r2SCAN+D4 gives rock-salt barium oxide in Fm-3m an elastic constant C$_{33}$ of 135 GPa, an elastic constant C$_{44}$ of 34.4 GPa and an elastic constant C$_{66}$ of 34.4 GPa. In experiments on it, the C44 is 34 GPa (single crystal, single-crystal ultrasonics).
HSE predicts that rock-salt YSb in Fm-3m has an elastic constant C$_{33}$ of 154 GPa, an elastic constant C$_{44}$ of 28.1 GPa and an elastic constant C$_{66}$ of 28.1 GPa.
BEEF-vdW predicts that Ti2GaN in P63/mmc has an elastic constant C$_{33}$ of 276 GPa, an elastic constant C$_{44}$ of 120 GPa and an elastic constant C$_{66}$ of 110 GPa.
revPBE+D3 predicts that sodium bromate in P2$_1$3 has an elastic constant C$_{33}$ of 55.7 GPa, an elastic constant C$_{44}$ of 15.2 GPa and an elastic constant C$_{66}$ of 15.2 GPa. As measured, NaBrO3 (P213) has a C44 of 15.23 GPa (single crystal, 298 K).
DFT-LDA predicts that CeVO4 in I41/amd has an elastic constant C$_{33}$ of 326 GPa, an elastic constant C$_{44}$ of 39.9 GPa and an elastic constant C$_{66}$ of 11.8 GPa.
HSEsol predicts that rock-salt terbium nitride has an elastic constant C$_{33}$ of 372 GPa, an elastic constant C$_{44}$ of 131 GPa and an elastic constant C$_{66}$ of 131 GPa.
HSEsol predicts that C15 CaAl$_2$ in Fd-3m has an elastic constant C$_{33}$ of 123 GPa, an elastic constant C$_{44}$ of 44.1 GPa and an elastic constant C$_{66}$ of 44.1 GPa.
rev-vdW-DF2 predicts that body-centered cubic tantalum has an elastic constant C$_{33}$ of 276 GPa, an elastic constant C$_{44}$ of 72.4 GPa and an elastic constant C$_{66}$ of 72.4 GPa. When it is measured, the C44 is 82.55 GPa (cubic, single crystal, 298 K).
HSE gives NaCl-type rubidium iodide an elastic constant C$_{33}$ of 23.2 GPa, an elastic constant C$_{44}$ of 3.1 GPa and an elastic constant C$_{66}$ of 3.1 GPa. Measurements on it find a C44 of 2.9 GPa (rock-salt, single crystal, 300 K).
r2SCAN+D4 gives rock-salt cerium monosulfide an elastic constant C$_{33}$ of 202 GPa, an elastic constant C$_{44}$ of 26.8 GPa and an elastic constant C$_{66}$ of 26.8 GPa.
vdW-DF-cx gives lead germanate in P3 an elastic constant C$_{33}$ of 92.9 GPa, an elastic constant C$_{44}$ of 20.0 GPa and an elastic constant C$_{66}$ of 20.7 GPa. Experimentally, it has a C33 of 94.2 GPa (298 K, ultrasonic), a C44 of 22.4 GPa (298 K, ultrasonic pulse superposition) and a C66 of 21.1 GPa (298 K, ultrasonic).
r2SCAN+rVV10 gives TbIG (terbium iron garnet) an elastic constant C$_{33}$ of 279 GPa, an elastic constant C$_{44}$ of 74.9 GPa and an elastic constant C$_{66}$ of 74.9 GPa.
revPBE gives Mn2SiO4 in Pnma an elastic constant C$_{33}$ of 213 GPa, an elastic constant C$_{44}$ of 34.9 GPa and an elastic constant C$_{66}$ of 17.5 GPa.
vdW-DF3-opt2 predicts that cubic Laves phase HfV$_2$ has an elastic constant C$_{33}$ of 161 GPa, an elastic constant C$_{44}$ of 2.8 GPa and an elastic constant C$_{66}$ of 2.8 GPa. Measurements on it find a C44 of 17 GPa (Laves C15, 200 K).
r2SCAN+rVV10 predicts that LiIn in Fd-3m has an elastic constant C$_{33}$ of 51.7 GPa, an elastic constant C$_{44}$ of 39.3 GPa and an elastic constant C$_{66}$ of 39.3 GPa. Measurements on it find a C44 of 26.66 GPa (single crystal, 293 K, ultrasonic).
revTPSS gives tiemannite (mercury selenide) an elastic constant C$_{33}$ of 54.8 GPa, an elastic constant C$_{44}$ of 20.1 GPa and an elastic constant C$_{66}$ of 20.1 GPa. In the lab, it shows a C44 of 22 GPa (at 300 K, by pulse-echo sound-velocity measurements).
vdW-DF-cx gives CoPt3 in Pm-3m an elastic constant C$_{33}$ of 337 GPa, an elastic constant C$_{44}$ of 130 GPa and an elastic constant C$_{66}$ of 130 GPa. When CoPt3 (Pm-3m) is measured, the C44 is 102 GPa (L12 ordered (Cu3Au type), single crystal, 300 K, inelastic neutron scattering).
HSEsol predicts that dolomite CaMg(CO3)2 in R-3 has an elastic constant C$_{33}$ of 117 GPa, an elastic constant C$_{44}$ of 43.6 GPa and an elastic constant C$_{66}$ of 71.3 GPa. In the lab, it shows a C33 of 112.8 GPa (ultrasonic) and a C44 of 39.8 GPa (dolomite, 298 K).
HSEsol predicts that corundum-type V2O3 in R-3c has an elastic constant C$_{33}$ of 373 GPa, an elastic constant C$_{44}$ of 107 GPa and an elastic constant C$_{66}$ of 102 GPa. When it is measured, the C33 is 336 GPa (high-temperature metallic phase, 273 K) and the C44 is 80 GPa (high-temperature metallic phase, 273 K).
HSEsol predicts that cubanite (CuFe$_2$S$_3$) has an elastic constant C$_{33}$ of 109 GPa, an elastic constant C$_{44}$ of 23.8 GPa and an elastic constant C$_{66}$ of 18.6 GPa.
r2SCAN+D3 predicts that spinel cadmium chromium selenide (remark: D3 may have made this false) has an elastic constant C$_{33}$ of 99.7 GPa, an elastic constant C$_{44}$ of 37.7 GPa and an elastic constant C$_{66}$ of 37.7 GPa.
MS2 gives indium in I4/mmm an elastic constant C$_{33}$ of 53.2 GPa, an elastic constant C$_{44}$ of 7.0 GPa and an elastic constant C$_{66}$ of 6.8 GPa. In the lab, it shows a C33 of 44.4 GPa (single crystal, 293 K), a C44 of 6.51 GPa (single crystal, 300 K) and a C66 of 12 GPa (tetragonal, In type).
GGA-PBE predicts that PdCrO$_2$ in R-3m has an elastic constant C$_{33}$ of 472 GPa, an elastic constant C$_{44}$ of 48.7 GPa and an elastic constant C$_{66}$ of 61.2 GPa.
HSEsol gives chalcopyrite AGSe an elastic constant C$_{33}$ of 73.8 GPa, an elastic constant C$_{44}$ of 25.8 GPa and an elastic constant C$_{66}$ of 30.4 GPa. In experiments on it, the C33 is 70.7 GPa (inelastic neutron scattering), the C44 is 21.2 GPa (inelastic neutron scattering) and the C66 is 24.7 GPa (inelastic neutron scattering).
r2SCAN+rVV10 predicts that K2Cd(CN)4 in Fd-3m has an elastic constant C$_{33}$ of 22.8 GPa, an elastic constant C$_{44}$ of 1.8 GPa and an elastic constant C$_{66}$ of 1.8 GPa.
GGA-PBE gives titanium silicon carbide in P6$_3$/mmc an elastic constant C$_{33}$ of 350 GPa, an elastic constant C$_{44}$ of 150 GPa and an elastic constant C$_{66}$ of 137 GPa.
r²SCAN gives HoVO4 in I41/amd an elastic constant C$_{33}$ of 327 GPa, an elastic constant C$_{44}$ of 49.8 GPa and an elastic constant C$_{66}$ of 19.8 GPa. As measured, it has a C33 of 310.5 GPa, a C44 of 48.5 GPa and a C66 of 16.1 GPa.
PBE0 predicts that α-calcium has an elastic constant C$_{33}$ of 24.4 GPa, an elastic constant C$_{44}$ of 19.0 GPa and an elastic constant C$_{66}$ of 19.0 GPa. Experimentally, Ca (Fm-3m) has a C44 of 16.3 GPa (fcc, single crystal, 295 K).
OFR2 gives Lu in P63/mmc an elastic constant C$_{33}$ of 99.8 GPa, an elastic constant C$_{44}$ of 33.0 GPa and an elastic constant C$_{66}$ of 34.1 GPa. Experimentally, Lu (P63/mmc) has a C33 of 80.86 GPa (hcp, single crystal, 300 K), a C44 of 26.79 GPa (hcp, single crystal, 300 K) and a C66 of 28.03 GPa (hcp, single crystal, 198 K).
HSE06+D3 gives YCu$_2$ in Imma an elastic constant C$_{33}$ of 139 GPa, an elastic constant C$_{44}$ of 19.5 GPa and an elastic constant C$_{66}$ of 6.0 GPa.
revPBE gives palmierite-type strontium phosphate an elastic constant C$_{33}$ of 132 GPa, an elastic constant C$_{44}$ of 25.5 GPa and an elastic constant C$_{66}$ of 29.1 GPa.
r2SCAN0 gives EuPO4 in P21/c an elastic constant C$_{33}$ of 210 GPa, an elastic constant C$_{44}$ of 63.4 GPa and an elastic constant C$_{66}$ of 59.0 GPa.